DFT results

ordered ZnSe0.8Te0.2 (space group P3m1) was studied in SevenNet-l3i5 (machine-learned potential) (remark: without LO-TO splitting), where its highest optical phonon frequency at Γ equals 211 cm⁻¹.

Within TPSS, trirutile-type MgTa2O6 (-4.5% biaxial strain in the (001) plane) is found to have a computed Eg of 3.2 eV. In experiments on unstrained MgTa2O6 (P42/mnm), the band gap is 4.28 eV (absorption edge in optical transmission).

Within DFT-r2SCAN, YMnPtP2 (space group I-4m2) is found to have an electronic density of states near the Fermi level (within about 0.2 eV) of 0.446 states/eV per atom.

Within MACE-MPA-0 (machine-learned potential), Mg5HgO6 (space group C2/m) is found to have a bulk elastic modulus of 140 GPa.

TiTaGe (space group P4/nmm) was studied in DFT-r2SCAN, where its ρ_calc equals 9.766 g/cc, its nearest-neighbor distance averaged over all atoms equals 2.628 Å, its cell parameter a equals 3.774 Å, its unit-cell edge length c equals 7.197 Å and its average nearest-neighbor distance at the 5-coordinate Ti site equals 2.705 Å.

Within HSE06+D3, AuI (space group Cmcm) is found to have a volume of 36 Å³/atom. Measurements on AuI (P42/ncm) find a volume of 32.48 Å³/atom (diffraction).

Within PET-MAD-S 1.6 (machine-learned potential), ZnPb4SSe4 (space group I4/m) is found to have a lowest zone-center optical phonon frequency (negative if imaginary) of -126.9 cm⁻¹.

V5RuFe4 (space group P4/mmm) was studied in SevenNet-l3i5 (machine-learned potential), where its lowest zone-center optical phonon frequency (negative if imaginary) equals 37.45 cm⁻¹.

AgGaSO (space group C2) was studied in B1WC (remark: doubtful: a label or description may not fit the structure that was computed), where its computed Eg equals 1.1 eV.

Within HSE06+D3, ZrS2O6 (space group P-3m1) (on the lattice of ZrSe2O6) (remark: doubtful: it relaxed to a cell whose proportions differ from the given one's by over 8%) is found to have a computed smallest valence-to-conduction band gap at the same k-point of 4.562 eV.

Within DFT-PBEsol, MgVH6 (space group R-3m) is found to have an enthalpy of formation of 0.2 eV atom⁻¹.

Sc3PO2 (space group C2/c) was studied in MACE-MPA-0 (machine-learned potential), where its bulk elastic modulus equals 137 GPa.